crystal	symmetry	system	method	remark	ω_max(Γ) [cm-1]	measured
trigonal RbSrRhF6	#149	-	r²SCAN	without LO-TO splitting	521	-
orthorhombic Sr2Ru4Si2AsP	#38	-3% strain applied along the [010] axis	HSE	without LO-TO splitting	420	-
tetragonal CsRbK2OI2	#107	-	DFT-LDA	without LO-TO splitting	284	-
monoclinic In3GaN2As2	#8	(010)-plane biaxial strain: +1%, cell clamped out of plane	GGA-PBEsol	without LO-TO splitting	512	-
tetragonal BaLaAuO4	#107	-	HSE	without LO-TO splitting	731	-
tetragonal Nb4Mn	#87	+1% biaxial strain parallel to (001)	PET-MAD-S 1.6 (machine-learned potential)	without LO-TO splitting	241	-
orthorhombic Mn5Si	#65	-	PET-OMat-S (machine-learned potential)	without LO-TO splitting	368	-
orthorhombic Ta3Rh5	#65	+1.6% biaxial strain parallel to (001)	GGA-PBEsol	without LO-TO splitting	208	-
orthorhombic Na2LiTlI4	#65	-0.5% biaxial strain parallel to (010)	r²SCAN	without LO-TO splitting	194	-
trigonal Sn3S2Se4	#164	at the lattice parameters of Zr3S2Se4	DFT-LDA	without LO-TO splitting	343	-
tetragonal SrAg2GeP	#107	-	MACE-MPA-0 (machine-learned potential)	without LO-TO splitting	317	-
TaIr	P4/mmm	+1% uniaxial strain along [100]	HSE	without LO-TO splitting	177	-
CoSb2-type IrN2	-	-	r²SCAN	without LO-TO splitting	882	-
Ca2InGaN2	P4mm	at 3 GPa	GGA-PBEsol	without LO-TO splitting	706	-
monoclinic Se	#12	under 4 GPa	r2SCAN+D3(BJ)	without LO-TO splitting	173	Se (P3221) at ambient pressure: highest zone-centre phonon 237 cm⁻¹ (Raman-active A1 mode)
B3AlN3As	Cm	-	r²SCAN	without LO-TO splitting	982	-